DFT results

MoP (I4$_1$md) / PBE / minimum optical phonon frequency ω$_{min}$ at the Γ point (imaginary modes negative): 148.1 cm⁻¹
ordered Zr$_{0.5}$Ti$_{0.5}$Cu (P4mm) / MACE-MPA-0 (machine-learned potential) / minimum optical phonon frequency ω$_{min}$ at the Γ point (imaginary modes negative): -65.26 cm⁻¹
La$_2$TiScO$_6$ (P4/mmm) / SevenNet-0 (machine-learned potential) / minimum optical phonon frequency ω$_{min}$ at the Γ point (imaginary modes negative): -131.6 cm⁻¹
MoSi2-type AlAu$_2$ / PBEsol / minimum optical phonon frequency ω$_{min}$ at the Γ point (imaginary modes negative): 91.55 cm⁻¹
CuAu-ordered GaP$_{0.5}$As$_{0.5}$, under biaxial strain of -1% in the (001) plane / SevenNet-0 (machine-learned potential) / minimum optical phonon frequency ω$_{min}$ at the Γ point (imaginary modes negative): 96.55 cm⁻¹
InGaAsSb (Pmm2) / PBEsol+D3(BJ) / minimum optical phonon frequency ω$_{min}$ at the Γ point (imaginary modes negative): 40.27 cm⁻¹
InGa$_2$P$_2$As (Imm2) / PET-MAD-S 1.6 (machine-learned potential) / minimum optical phonon frequency ω$_{min}$ at the Γ point (imaginary modes negative): 66.41 cm⁻¹
GeSe, atomically thin sheet, uniaxial ε = +1.2% along the shortest lattice translation / PBEsol / minimum optical phonon frequency ω$_{min}$ at the Γ point (imaginary modes negative): 53.42 cm⁻¹
Sn3Ge3As8 (R3) / PBE / minimum optical phonon frequency ω$_{min}$ at the Γ point (imaginary modes negative): 32.52 cm⁻¹
KNa2AgO2 (I4mm) / MACE-MPA-0 (machine-learned potential) / minimum optical phonon frequency ω$_{min}$ at the Γ point (imaginary modes negative): 85.94 cm⁻¹
zinc-blende InN, (001) biaxial strain, ε$_∥$ = -3%, ε$_⊥$ = 0 / PBEsol / minimum optical phonon frequency ω$_{min}$ at the Γ point (imaginary modes negative): 495.6 cm⁻¹
CdSnSeTe (P3m1) / r2SCAN / minimum optical phonon frequency ω$_{min}$ at the Γ point (imaginary modes negative): 45.30 cm⁻¹
wurtzite AlSb, uniaxial strain ε = -2.25% along [0001] / revPBE+D3(BJ) / minimum optical phonon frequency ω$_{min}$ at the Γ point (imaginary modes negative): 39.71 cm⁻¹
Zr4LiAlC2 (P-6m2) / PET-OMat-S (machine-learned potential) / minimum optical phonon frequency ω$_{min}$ at the Γ point (imaginary modes negative): 45.04 cm⁻¹
sulvanite-type Cu$_3$TaS$_4$ / PET-OMat-S (machine-learned potential) / minimum optical phonon frequency ω$_{min}$ at the Γ point (imaginary modes negative): 82.31 cm⁻¹
Rb$_2$PtF$_6$ (P$\bar{3}$m1), [11$\bar{2}$0], [1$\bar{1}$00] shear strain component = +2.25% / r2SCAN / minimum optical phonon frequency ω$_{min}$ at the Γ point (imaginary modes negative): 75.77 cm⁻¹ / one-third of the trace of the high-frequency dielectric tensor: 2.370 / static refractive index n(0) averaged over directions: 1.540 [experimental value: unstrained Rb2PtF6 (P-3m1): refractive index 1.542 (powder, at 589 nm, in the basal plane, grain immersion in white light)]